{"formula": "SnSiO4(010)", "sg": "Cmmm", "case": "film thickness 9.7 Å", "xc": "SevenNet-l3i5 (machine-learned potential)", "surface energy γ [J/m2]": 1.22}
{"formula": "MoW2N3", "sg": "R32", "case": "neutral W-site vacancy, periodic cell with 24 atoms", "xc": "r2SCAN", "average displacement of first-nearest-neighbor atoms away from the defect site [Å]": 0.068, "largest atomic shift in the host crystal [Å]": 0.079}
{"formula": "4H-SiC", "sg": "P6_3mc", "case": "-1.5% biaxial strain in the (0001) plane", "xc": "LDA", "calculated max. energy gap near E_F [eV]": 2.128, "calculated gap between the highest occupied and lowest unoccupied levels [eV]": 2.128, "experiment": "unstrained SiC (4H polytype, P63mc): band gap = 3.26 eV"}
{"formula": "Ge2SbGaTe4Se", "sg": "P3m1", "xc": "r2SCAN", "remark": "doubtful: it includes the strain energy of another functional's geometry", "alloy formation enthalpy from the P3m1 parent compounds Ge2SbGaTe5 and Ge2SbGaSe5 [meV/atom]": 10.23}